Within DFT-PBEsol, a (001)-oriented film of NiGaO3 (about 9 Å thick ({0001} on the underlying hexagonal axes), with Al for the outermost Ga) is found to have a largest local spin magnetic moment μ_spin of 1.397 Bohr magnetons.
Within r2SCAN+D3(BJ)-ATM, the (11-20) surface of rhombohedral KPF6 (potassium hexafluorophosphate) (space group R-3, #148) (3.7 Å film) is found to have a CBM depth below vacuum of 1.00 eV.
Within DFT-PBEsol, tetragonal Li2RaSnSe4 (space group I-42m, #121) is found to have a C33 of 42.31 GPa, a C44 of 15.28 GPa, a ν (Hill average) of 0.293, an isotropic aggregate VP of 3.286 km s⁻¹, a transverse elastic wave velocity in the polycrystal of 1.777 km s⁻¹ and a Debye characteristic temperature from elastic data of 196.1 K.
A Zn dopant on a Ga site (Zn_Ga) (7-fold site) in triclinic Ca3Ni3Ga8 (space group P-1, #2) (1 in 16) was studied in r2SCAN+rVV10, where its electronic density of states near the Fermi level (within about 0.4 eV) equals 0.328 states/eV per atom.
Within DFT (r2SCAN), the rhombohedral Hf2AlN(11-20) surface (space group R-3m, #166) (4.7 Å film) is found to have an electronic density of states near the Fermi level (within about 0.2 eV) of 0.473 states/eV per atom.
the monoclinic Ca2AuGe2(010) surface (space group C2/m, #12) (6.6 Å film) was studied in r2SCAN+SOC, where its work function equals 3.66 eV.
Within DFT-PBEsol, monoclinic Li2MnTeO6 (space group C2, #5) is found to have a magnetic moment of 0.30 μB/atom.
A neutral Bi-on-Te antisite (Bi_Te) (next to 1 Bi, 1 Ge and 2 Sb) in monoclinic GeBiSbTe4 (space group P2, #3) (28-atom cell, from the pure elements) was studied in hybrid DFT (HSE06) (remark: doubtful: it includes the strain energy of another functional's geometry), where its E_f equals 0.57 eV.
Within hybrid DFT (HSE06), a Zn dopant on a Li site (Zn_Li) (site 2 of 2) in triclinic CsLi2YBr6 (space group P1, #1) (1 in 6) is found to have an energy of substitution of 3.24 eV.
the cubic Sc2IrCo(110) surface (space group Fm-3m, #225) (11.1 Å film) was studied in optB88-vdW (remark: doubtful: it includes the strain energy of another functional's geometry), where its E_surf equals 2.17 J m⁻².
Within PBEsol+SOC, the (111) surface of cubic UAl3 (uranium trialuminide) (space group Pm-3m, #221) (9.7 Å film) (remark: not the ground state; doubtful) is found to have a computed energy band gap of 0.00 eV. When bulk UAl3 (Pm-3m) is measured, the band gap is 0 eV (a metal, no gap).
the tetragonal HfZrBi(110) surface (space group I4mm, #107) (10.6 Å film) was studied in r2SCAN+SOC, where its electronic density of states near the Fermi level (within about 0.2 eV) equals 1.081 states/eV per atom.
V6IrRh3 (space group Amm2) was studied in DFT-PBEsol, where its formation energy from the elements equals -0.27 eV per atom.
Within HSE12s, the monoclinic CuCdGaS3(010) surface (space group Cm, #8) (7.7 Å film) is found to have an ionization potential of 6.23 eV.
Within hybrid DFT (HSE06), CsCl-type osmium monosilicide is found to have an electronic density of states near the Fermi level (within about 0.4 eV) of 0.104 states/eV per atom.
the hexagonal CaCuSb(11-20) surface (space group P63/mmc, #194) (4.4 Å film) was studied in MACE-MPA-0 (machine-learned potential), where its E_surf equals 0.80 J m⁻².
Na4SnSe4 (space group P-421c) was studied in hybrid DFT (HSE06), where its computed energy band gap equals 2.50 eV. In experiments on Na4SnSe4 (tetragonal), the band gap is 2.17 eV (single crystal).
Within MACE-MPA-0 (machine-learned potential), rhombohedral Ga3B2NP4 (space group R3m, #160) is found to have a C44 of 40.64 GPa, a ν (Hill average) of 0.280, a Vickers hardness (empirical model) of 6.460 GPa, an isotropic aggregate VP of 5.863 km s⁻¹, a transverse elastic wave velocity in the polycrystal of 3.241 km s⁻¹ and a Debye characteristic temperature from elastic data of 435.6 K.
The (001) surface of Rh5NiIn6 (space group P2/m) (6.8 Å film) was studied in DFT (r2SCAN), where its average nearest-neighbour interatomic distance equals 2.709 Å, its slab thickness between the outermost nuclei equals 4.849 Å and its shortest nearest-neighbor distance equals 2.631 Å.
Within DFT (r2SCAN), the tetragonal MnGe4Se5(110) surface (space group I4, #79) (12.3 Å film) is found to have a magnetic moment of 0.50 μB/atom.
Within HISS, LaPdGeN (space group P4/nmm) is found to have a computed energy band gap of 0.00 eV.
A 2D sheet of hexagonal Ni2SnTe2 (space group P63/mmc, #194) (3 layers) was studied in r2SCAN+rVV10, where its work function equals 5.07 eV.
Within hybrid DFT (HSE06), an Ag dopant on a Pt site (Ag_Pt) in tetragonal PtPd4InGe (space group P4/mmm, #123) (1 in 4) is found to have an electronic density of states near the Fermi level (within about 0.4 eV) of 0.209 states/eV per atom.
Within mBEEF, C substituting for N (next to 4 Hf and 2 W) in HfW3N2 (space group P4mm) (1 in 8) is found to have an electronic density of states near the Fermi level (within about 0.4 eV) of 0.331 states/eV per atom.
Within r2SCAN+rVV10, an Au dopant on a W site (Au_W) in monoclinic SrWO4 (strontium tungstate) (space group C2/c, #15) (1 in 4) is found to have a net μ_spin per cell of 3 Bohr magnetons and a largest local spin magnetic moment μ_spin of 0.595 Bohr magnetons.
Within DFT (r2SCAN), a neutral Ge vacancy (V_Ge) in tetragonal ordered RuGe0.5Sn0.5 (space group P4/mmm, #123) (32-atom cell) is found to have a mean outward relaxation of the nearest neighbours around the defect of 0.068 Å and a maximum atomic displacement in the host lattice of 0.123 Å.
monoclinic La6Cu3Zn10In2Ga9 (space group P2, #3) (far pair) was studied in HSEsol (remark: doubtful: the average over energy may be far from the value at the Fermi level itself, and can even change the other way), where its electronic density of states near the Fermi level (within about 0.4 eV) equals 0.316 states/eV per atom.
Within DFT (r2SCAN), Ni substituting for Pd (site 2 of 3) in Hf4RhPd3 (space group Pm) (1 in 12) is found to have a unit-cell edge length a of 5.371 Å, a b-axis length of 4.381 Å, a lattice parameter c of 6.167 Å, a ⟨dNN⟩ (dopant site, 11-fold coordination) of 2.843 Å and a volumetric strain based on volume per atom of -0.759 %.
Within PET-OMat-S (machine-learned potential), an In dopant on a Zn site (In_Zn) in hexagonal Hf3Pd3Zn2 (space group P63/mcm, #193) (1 in 8) is found to have an energy of substitution of 0.13 eV.
Cs2SiH6 (space group Fm-3m) was studied in PET-MAD-S 1.6 (machine-learned potential), where its average volume per atom equals 17.3 Å3/atom.
A neutral Hf vacancy (V_Hf) (site 1 of 4) in monoclinic ordered HfS0.75Se1.25 (space group Pm, #6) (24-atom cell) was studied in HSEsol (remark: doubtful: the cell, or its vacuum, may be too small for this result), where its computed largest energy gap near the Fermi level equals 0.921 eV and its computed energy separation between the highest filled and lowest empty states equals 0.270 eV.
Within MACE-MPA-0 (machine-learned potential), the tetragonal Pd4Cu5(110) surface (space group I4/mmm, #139) (22.6 Å film) is found to have an E_surf of 1.40 J m⁻².